PBEsol run on orthorhombic Al2Ga3Ti3 (space group Pmmm, no. 47) finished: atomic volume = 15.3 Å^3/atom
PBEsol run on orthorhombic Ti4MgN5 (space group Immm, no. 71) finished: heat of formation = -1.75 eV/atom
WC run on trigonal Hg3Mg3Se4Te2 (space group P3m1, no. 156) (remark: doubtful: it includes the strain energy of another functional's geometry) finished: heat of formation = -0.60 eV/atom
HSE06 run on cubic AlFe3 (space group Fm-3m, no. 225), -1.2% strain applied along the [111] axis (remark: doubtful: the cells may be in different spin or electronic states, so their differences needn't come from the stated change) finished: atomic volume = 12.7 Å^3/atom
r²SCAN run on monoclinic Al4SiO8 (space group C2/m, no. 12), -3.6% equibiaxial strain in (001), other strain components zero finished: harmonic mean of the directional hole effective masses = 4.343 m_0, E(ε) − E(0) = 41.15 meV/atom, mean in-plane stress σ∥ (positive = tensile) = -19.34 GPa
r²SCAN run on rhombohedral CuAuBr6 (space group R-3, no. 148), -3% equibiaxial strain in (0001), other strain components zero finished: calculated bandgap energy = 0.00 eV
TM run on trigonal ZnHg2Sb2 (space group P3m1, no. 156), under biaxial strain of +0.5% in the (0001) plane finished: atomic volume = 25.0 Å^3/atom
DD-RSH-CAM run on orthorhombic NbInF8 (space group Amm2, no. 38) finished: calculated bandgap energy = 9.45 eV
MS-PBEl run on trigonal Al9Cu4Pt2 (space group P-3m1, no. 164) finished: DOS within ~0.4 eV of EF = 0.240 states/eV per atom
r²SCAN run on Y3Co2Sn3 (space group C2/m) finished: shortest Sn–neighbor distance in the first coordination shell = 2.506 Å, largest Sn–ligand distance in the first coordination shell = 3.497 Å
v2-sregTM run on cubic CoRhMnGe (space group F-43m, no. 216), -2% strain applied along the [111] axis finished: magnetic moment = 1.25 μB/atom [expt.: CoRhMnGe (LiMgPdSn-type (Y-type) cubic Heusler, F-43m): saturation moment per atom 1.225 μB (5 K, vibrating sample magnetometry up to 50 kOe)]
r²SCAN run on cubic SnTi2PbO6 (space group Fm-3m, no. 225) (remark: doubtful) finished: electron band mass = 0.71 m_0
HSE06 run on rhombohedral TaAg3SSe3 (space group R3m, no. 160), under biaxial strain of +1% in the (11-20) plane finished: calculated smallest direct gap = 3.058 eV, harmonic mean of the directional hole effective masses = 0.708 m_0, E(ε) − E(0) = 0.615 meV/atom, mean in-plane stress σ∥ (positive = tensile) = 0.345 GPa
PBEsol run on trigonal CoRuCaO6 (space group P-31m, no. 162) finished: heat of formation = -1.40 eV/atom
PET-OMAD-S (machine-learned potential) run on monoclinic In2Ba3Ge4 (space group C2/m, no. 12) (remark: without LO-TO splitting) finished: highest phonon wavenumber at q = 0 (without LO–TO splitting) = 189 cm^-1
TASK run on InGaAs2 (space group Cmmm) finished: DOS within ~0.2 eV of EF = 0.453 states/eV per atom
HISS run on monoclinic CoAl7MoRu2 (space group Cm, no. 8) finished: calculated bandgap energy = 0.00 eV
AM05 run on rhombohedral Ti3Y5N8 (space group R-3m, no. 166), -0.8% strain applied along the [1-100] axis finished: calculated bandgap energy = 0.00 eV
PBEsol run on Fe5Ni6Al (space group Immm) finished: DOS within ~0.4 eV of EF = 0.795 states/eV per atom, spin polarisation of the electronic states near the Fermi level = -33.05 %, G_Hill = 99.10 GPa, Young's modulus (Voigt–Reuss–Hill average) = 256.1 GPa, maximum local spin moment = 2.661 μ_B, ν (Hill average) = 0.292
M06-2X run on tetragonal NbTl2O3F (space group I4mm, no. 107), -1% strain applied along the [100] axis finished: calculated smallest direct gap = 6.427 eV
HSE06 run on trigonal Fe2BiF9 (space group P321, no. 150), lattice fixed to that of BiCo2F9 finished: maximum local spin moment = 4.374 μ_B
PET-OMat-S (machine-learned potential) run on orthorhombic Ag2Cu3Ni4 (space group Imm2, no. 44) finished: frequency of the lowest Γ-point optical mode (negative values denote imaginary frequencies) = 102.5 cm^-1
HSE06+D3(BJ) run on orthorhombic B2NP (space group Pmma, no. 51) finished: calculated smallest direct gap = 1.322 eV
HSE06 run on AlB2-type YSi2 finished: DOS within ~0.2 eV of EF = 0.510 states/eV per atom, average Fermi velocity = 8.423 10⁵ m/s
HSE06 run on monoclinic Sn2WZrS8 (space group C2/m, no. 12) finished: calculated bandgap energy = 0.00 eV
r²SCAN+D3(BJ) run on rhombohedral Ga2S3 (space group R-3m, no. 166), 1.5 GPa finished: atomic volume = 18.1 Å^3/atom [expt.: Ga2S3 (Cc) at ambient pressure: volume 21.34 Å³/atom (294 K, diffraction)]
HSE06+D3 run on triclinic C11H24Cl6Ga2Te2 (space group P-1, no. 2) finished: unit-cell edge length a = 6.569 Å, lattice constant b = 12.82 Å, c lattice constant = 14.38 Å, D_calc = 2.112 g/cm3, mean NN distance = 1.349 Å, shortest C–neighbor distance in the first coordination shell = 1.089 Å [expt.: a = 6.435, b = 13.119, c = 14.261 Å (100 K, X-ray diffraction, on the paper's own axes)]
MACE-MPA-0 (machine-learned potential) run on monoclinic Ta2AlScO8 (space group P2, no. 3) (remark: without LO-TO splitting) finished: highest phonon wavenumber at q = 0 (without LO–TO splitting) = 806 cm^-1
AM05 run on monoclinic ordered GeS0.25Se0.25Te0.5 (space group C2/m, no. 12) (remark: doubtful: the gap is so narrow that the bands may be inverted) finished: harmonic mean of the directional hole effective masses = 0.029 m_0
r²SCAN run on rock-salt InSe (space group Fm-3m), at 1.5 GPa finished: DOS within ~0.2 eV of EF = 0.473 states/eV per atom, average Fermi velocity = 8.645 10⁵ m/s, G_Hill = 16.49 GPa, Young's modulus (Voigt–Reuss–Hill average) = 45.61 GPa, C11 = 86.66 GPa, C12 = 53.84 GPa
HSE06+D3 run on trigonal SnHf2S5Se (space group P3m1, no. 156), under biaxial strain of -1.5% in the (0001) plane finished: atomic volume = 22.9 Å^3/atom
r²SCAN+rVV10 run on rhombohedral TaAlMg2O6 (space group R3, no. 146) (remark: doubtful: it includes the strain energy of another functional's geometry) finished: heat of formation = -3.22 eV/atom